Task: estimate the HSE06 result for AgCuIn2Se4 in Aem2.
Answer: calculated band gap 0.00 eV
Experiment gives AgCuIn2Se4 (alloy, I-42d) a band gap of 1.09 eV (film, 300 K, optical transmission).

Q: What does GGA-PBE give for Pb2HfTiO6 in P4mm (+1.5% biaxial strain in the (100) plane, other dimensions held)?
A: The average nearest-neighbor distance is 2.061 Å, the distance from oxygen to the closest atom in its first coordination shell is 1.749 Å and the first-shell O bond distance (max.) is 2.103 Å.

Task: estimate the GGA-PBEsol result for CdZnGe2O6 in R3.
Answer: average electron effective mass 0.21 m_e

Q: What does GGA-PBE give for ordered Hf0.5Zr0.5Se2 in Pc (-2% biaxial strain in the (010) plane)?
A: The energy relative to the unstrained structure is 7.959 meV/atom and the average in-plane stress (σ_xx + σ_yy)/2 (tensile > 0) is -2.663 GPa.

Task: estimate the PET-OMAD-S (machine-learned potential) result for KAg2PS4 in I-42m.
Answer: softest optical mode frequency at q = 0 (negative if unstable) 28.93 cm⁻¹

Task: estimate the HSEsol result for orthorhombic tridymite (silicon(IV) oxide) in C222_1.
Answer: calculated band gap 7.39 eV
When SiO2 (phase not stated) is measured, the band gap is 9.0 eV (300 K).

Task: estimate the LAK result for Ta3NbC4 in Cmmm (+3% uniaxial strain along [001]).
Answer: DOS within ~0.2 eV of E_F 0.308 states/eV per atom

Task: estimate the GGA-PBE result for ordered Hf0.5Zr0.5O2 in Pmmn (+3% uniaxial strain along [010], other dimensions held).
Answer: energy relative to the unstrained structure 10.20 meV/atom and applied uniaxial stress (σ > 0 for tension) 9.554 GPa

Task: estimate the HSE06@PBE result for cubic lanthanum aluminium oxide (-1.5% uniaxial strain along [110]).
Answer: calculated lowest direct band-gap energy E_dir 5.170 eV
In the lab, unstrained LaAlO3 (R-3c) shows a band gap of 5.6 eV (single crystal, optical measurement).

Task: estimate the Stillinger-Weber (force field) result for ordered Cd0.5Zn0.5S0.5Se0.5 in Pmm2 (-1% biaxial strain in the (010) plane).
Answer: energy relative to the unstrained structure 2.069 meV/atom and average in-plane stress (σ_xx + σ_yy)/2 (tensile > 0) -1.400 GPa

Task: estimate the PET-MAD-S 1.6 (machine-learned potential) result for ordered Si0.5Ge2.5Sb4 in Pm.
Answer: softest optical mode frequency at q = 0 (negative if unstable) -39.02 cm⁻¹

Task: estimate the GGA-PBEsol result for Rb2Mg8YLuSb8 in C2/m (+1% biaxial strain in the (001) plane).
Answer: mean atomic volume 29.3 Å3/atom

Task: estimate the MACE-MPA-0 (machine-learned potential) result for TiWO5 in Pmn2_1.
Answer: bulk modulus K 146 GPa

Task: estimate the GGA-PBEsol result for dicalcium ruthenate (Ca2RuO4) in Cmce (remark: doubtful).
Answer: mean atomic volume 12.2 Å3/atom
Experimentally, Ca2RuO4 (Pbca) has a volume of 12.69 Å³/atom (diffraction).

Q: What does GGA-PBEsol give for W6Ir5Pt in Pmm2 (at 10 GPa)?
A: The DOS within ~0.4 eV of E_F is 0.541 states/eV per atom.

Task: estimate the GGA-PBEsol result for MgZnO2 in R-3m.
Answer: softest optical mode frequency at q = 0 (negative if unstable) 165.1 cm⁻¹ and ε_∞ (isotropic average) 4.030

Q: What does PBE+D3(BJ) give for In3GaTe2Se2 in P3m1 (+1.5% biaxial strain in the (0001) plane, other dimensions held) (remark: doubtful: the gap is so narrow that the bands may be crossed or inverted)?
A: The calculated band gap is 0.02 eV.

Task: estimate the r²SCAN result for HfZrTiN3 in C2/c.
Answer: calculated band gap 0.00 eV

Q: What does PBE+D3(BJ) give for ordered Ga0.5Al0.5As in P3m1 (-2.4% biaxial strain in the (0001) plane, other dimensions held)?
A: The softest optical mode frequency at q = 0 (negative if unstable) is 55.71 cm⁻¹.

Q: What does r²SCAN give for cubic potassium hexabromostannate(IV) in Fm-3m (+1.6% biaxial strain in the (001) plane)?
A: The density is 3.683 g/cm³, the average nearest-neighbor distance is 2.871 Å, the distance from bromine to the closest atom in its first coordination shell is 2.608 Å, the first-shell Br bond distance (max.) is 2.624 Å and the out-of-plane strain normal to (001) is -1.781 %.
Measurements on unstrained K2SnBr6 (phase not stated) find a density of 3.783 g/cm³.

Task: estimate the GGA-PBE result for Ni6InSi6 in P6/mmm.
Answer: unit-cell parameter a 4.960 Å and unit-cell edge length c 7.743 Å

Task: estimate the r²SCAN+rVV10 result for H2CoO2 in P-3m1 (-1% biaxial strain in the (0001) plane).
Answer: mean atomic volume 7.5 Å3/atom

Q: What does GGA-PBE give for YInN2 in P4/nmm (-1.6% uniaxial strain along [110])?
A: The energy relative to the unstrained structure is 2.520 meV/atom and the applied uniaxial stress (σ > 0 for tension) is -3.605 GPa.

Q: What does SevenNet-0 (machine-learned potential) give for Ba2ZrRuO6 in Fm-3m (-2% biaxial strain in the (001) plane)?
A: The mean atomic volume is 14.0 Å3/atom.